- ErLuNi2Ga4 (Amm2, #38): HSE12 total magnetic moment per atom 0.40 μ_B/atom
- magnesite (MgCO3) (R-3c): vdW-DF2 calculated min. direct gap 5.345 eV
- MoCr4Zn (F-43m, #216): DFT (PBEsol) mean atomic volume 12.4 Å^3/atom
- AlAsSiS (P3m1), +1% biaxial strain in the (0001) plane: r2SCAN+D3(BJ) electron effective mass m* 0.53 mₑ
- ZrNbSi2 (P-6m2, #187), P = 5 GPa: DFT (r2SCAN) mean density of states in a window of roughly ±0.2 eV centred on EF 0.445 states/eV per atom, average electron speed at the Fermi level 5.782 10⁵ m/s
- MgGa2S2Se2 (P1, #1): evGW0@r2SCAN calculated bandgap energy 3.94 eV
- Np3Te4 (I-43d): HISS total magnetic moment per atom 1.85 μ_B/atom
- Ba4ZnAg2Al (Pmm2, #25), Pmm2 atomic arrangement with 50% mixed pairs: DFT (PBEsol) mean density of states in a window of roughly ±0.4 eV centred on EF 0.922 states/eV per atom
- Zr2Al2C3 (C2/m): MACE-MPA-0 (machine-learned potential) mean atomic volume 13.1 Å^3/atom
- LiCN (lithium cyanide) (Pnma, #62), +1.2% shear, axes [001] and [010]: DFT (PBEsol) (remark: doubtful) orientationally averaged effective hole mass (harmonic average) 6.200 mₑ
- Rb2TeSeS4 (P1), +2.4% uniaxial strain along [001], other dimensions held: DFT (r2SCAN) calculated min. direct gap 1.346 eV
- InTaO4 (indium orthotantalate) (Cmcm, #63): hybrid DFT (HSE06) calculated bandgap energy 4.71 eV
- TiMo3S2Se4Te2 (P3m1): rev-vdW-DF2 ρ 6.407 g/cm3, mean NN distance 2.575 Å, a 3.302 Å, unit-cell edge length c 26.66 Å, avg. NN distance at the Ti site (6 neighbors) 2.782 Å
- Ag2SiS3 (Cc, #9): DFT (PBEsol) formation energy from the elements -0.38 eV per atom
- WRu3CoSi5 (P4mm, #99): DFT (PBEsol) C33 441.5 GPa, C44 72.56 GPa, Voigt-Reuss-Hill Poisson ratio ν_VRH 0.351, longitudinal sound velocity vl (polycrystalline) 6.322 km/s, shear sound speed (polycrystalline) 3.026 km/s, Debye temperature (elastic) 439.1 K
- TiFe2Zn (P4/mmm, #123): r2SCAN+SOC (remark: doubtful) mean density of states in a window of roughly ±0.2 eV centred on EF 0.667 states/eV per atom, largest atomic spin magnetic moment 2.379 μB, maximum absolute m_orb over all atomic sites 0.052 μB
- Zr6FeCd5 (Immm, #71), P = 2 GPa: OFR2 mean density of states in a window of roughly ±0.4 eV centred on EF 0.762 states/eV per atom
- Pt5Ga3 (Pbam, #55), uniaxial strain ∥ [001]: -2%: DFT (PBEsol) mean atomic volume 14.6 Å^3/atom; vs observed: unstrained Pt5Ga3 (Cmmm): volume = 14.74 Å³/atom (diffraction)
- Hf2Pb (I4/mcm, #140): hybrid DFT (HSE06) calculated bandgap energy 0.00 eV
- Ta7TiAu4 (I4mm, #107): PET-OMat-S (machine-learned potential) C44 69.94 GPa, Voigt-Reuss-Hill Poisson ratio ν_VRH 0.357, longitudinal sound velocity vl (polycrystalline) 3.965 km/s, shear sound speed (polycrystalline) 1.868 km/s, Debye temperature (elastic) 239.6 K
- NiAg (Pmma), spins alternating (100) planes: TM total magnetic moment per atom 0.00 μ_B/atom
- LaY5Sc2O12 (P1, #1): DFT (PBEsol) energy at which optical absorption first reaches 10 per micrometre 4.853 eV, 589 nm reflectivity 13.46 %, real part of the complex refractive index at 589 nm 2.159, imaginary part of the refractive index at 589 nm 0.000, real part of the complex refractive index at 193 nm 2.465, imaginary part of the refractive index at 193 nm 1.151
- Sr2TeI2 (R-3m, #166): HSE06+D3 C33 14.43 GPa, C44 4.19 GPa, Voigt-Reuss-Hill Poisson ratio ν_VRH 0.266
- C13H6F3I2N (P212121, #19), P = 4 GPa: DFT (r2SCAN) calculated bandgap energy 1.99 eV